Task: estimate the PBE+D3(BJ) result for ZrSeTe (space group R3m).
Answer: cell volume per atom 27 Å^3/atom

Task: estimate the PBE+D3(BJ) result for sphalerite (ZnS) (under uniaxial strain of -0.5% in the [110] direction).
Answer: cell volume per atom 19 Å^3/atom
Experimentally, unstrained ZnS (F-43m) has a volume of 19.78 Å³/atom (diffraction).

Task: estimate the PBE result for CO2 (space group P4_32_12, no. 96).
Answer: cell volume per atom 8 Å^3/atom
Experimentally, CO2 (Pa-3) has a volume of 14.82 Å³/atom (150 K, diffraction).

Q: What does PBEsol give for ZrCu3O4 (space group P2/m, no. 10) (under 1.5 GPa)?
A: The cell volume per atom is 12 Å^3/atom.

Q: What does CHGNet 0.3.0 (machine-learned potential) give for Fe2S3 (space group R-3c, no. 167) ((0001) plane strained biaxially by +0.8%)?
A: The cell volume per atom is 14 Å^3/atom.

Q: What does PBEsol give for Ti2CN (space group C2/m, no. 12) (C2/m ordered phase)?
A: The cell volume per atom is 10 Å^3/atom.

Task: estimate the LDA result for Sc2InGaO6 (space group R3, no. 146).
Answer: cell volume per atom 11 Å^3/atom

Q: What does CHGNet 0.3.0 (machine-learned potential) give for CuCo2S4 (space group Fd-3m)?
A: The cell volume per atom is 15 Å^3/atom.
In the lab, it shows a volume of 15.14 Å³/atom (diffraction).

Task: estimate the PBE result for Rh3Co2Sn2P (space group Pbam, no. 55).
Answer: cell volume per atom 15 Å^3/atom

Task: estimate the LDA result for Ta2MoCo9 (space group R3m, no. 160) ((0001) plane strained biaxially by -0.8%).
Answer: cell volume per atom 11 Å^3/atom

Task: estimate the MACE-MPA-0 (machine-learned potential) result for Ga5AsSb4 (space group I-4m2, no. 119) ((110) plane strained biaxially by +1%).
Answer: cell volume per atom 29 Å^3/atom

Task: estimate the r²SCAN result for Pb2TiZrO6 (space group P4/mmm, no. 123).
Answer: cell volume per atom 13 Å^3/atom